First-principles data

rev-vdW-DF2 predicts that a two-dimensional structure of HfSSe (P21/m) (3 layers thick) has a theoretical band gap of 0.82 eV.
optB88-vdW predicts that a (0001)-oriented film of Fe (about 10 Å thick, with cobalt in place of the outermost iron) (remark: doubtful) has a theoretical band gap of 0.00 eV.
DFT (PBE) predicts that WTeMoO9 (P3m1) has a theoretical band gap of 1.30 eV.
HSE06@PBE predicts that a two-dimensional structure of MoSSe (Cm) (layer number N = 1) has a theoretical band gap of 2.00 eV. Measurements on MoSSe (Janus 1H monolayer, P3m1) find an optical gap of 1.75 eV (monolayer, 77 K, photoluminescence).
DFT (PBE) gives the (11-20) surface of δ-WN (P-6m2) (4.3 Å film) a theoretical band gap of 0.00 eV.
GFN1-xTB (tight binding) predicts that a two-dimensional structure of B6P5N has a theoretical band gap of 1.11 eV.
r2SCAN meta-GGA gives the (001) surface of rock-salt YN (Fm-3m) (14.6 Å film) a theoretical band gap of 0.60 eV. As measured, bulk YN (Fm-3m) has a band gap of 1.5 eV.
DFT (PBE) gives δ-ZnCl2 (1 0 0) (t_film = 12.8 Å) a theoretical band gap of 3.28 eV.
DFT-LDA gives ordered AgBr0.5Cl0.5 (P4/mmm) a theoretical band gap of 0.20 eV.
DFT (PBE) predicts that GdFeO3-type LaTiO3 (0 0 1) (t_film = 11.0 Å) has a theoretical band gap of 0.00 eV. Experimentally, bulk LaTiO3 (orthorhombic perovskite, Pnma) has a band gap of 0.2 eV (Mott gap).
DFT-LDA predicts that Na3I2Br (P-6m2) has a theoretical band gap of 2.92 eV.
PBE+D4 predicts that intermetallic Cu3Al (Pmmn) has a theoretical band gap of 0.00 eV.
HSE06 hybrid DFT predicts that a sheet of BiSbSeTe2 (R3m) (2 layers) has a theoretical band gap of 0.82 eV.
DFT (PBE) predicts that a (111)-oriented film of intermetallic PdAl2 (about 14 Å thick, with germanium in place of the outermost aluminum) has a theoretical band gap of 0.00 eV.
DFT (PBEsol) gives the (1 1 0) facet of yttrium scandium indium nitride (Y2Sc2InN5) (I4mm) (t_film = 7.0 Å) a theoretical band gap of 0.91 eV.
DFT (PBEsol) predicts that the (1 0 0) facet of rubidium potassium sulfide (RbKS3) (Cmc21) (t_film = 14.7 Å) has a theoretical band gap of 1.35 eV.
GLLB-SC predicts that chalcopyrite MgSnAs2 (I-42d) has a theoretical band gap of 1.16 eV.
HSE06@PBE predicts that tetragonal LaOCl (1 0 0) (P4/nmm) (t_film = 6.2 Å) has a theoretical band gap of 5.61 eV.
HSE06@PBE gives Ge3STe2 (0 1 0) (Cm) (t_film = 4.0 Å) a theoretical band gap of 1.16 eV.
DFT (PBE) predicts that a two-dimensional structure of HfZrSeS3O2 has a theoretical band gap of 1.22 eV.
optB88-vdW gives a (10-10)-oriented film of platinum telluride (PtTe2) (about 14 Å thick, with selenium in place of the outermost tellurium) a theoretical band gap of 0.00 eV.
HSE06@PBE gives Cd8S4TeSe3 (P3m1) a theoretical band gap of 1.24 eV.
HSE06 hybrid DFT predicts that Cu4OSe (1 1 0) (P-43m) (t_film = 13.2 Å) has a theoretical band gap of 1.42 eV.
rVV10 gives ordered NaTa0.5Nb0.5O3 (R-3) a theoretical band gap of 2.30 eV.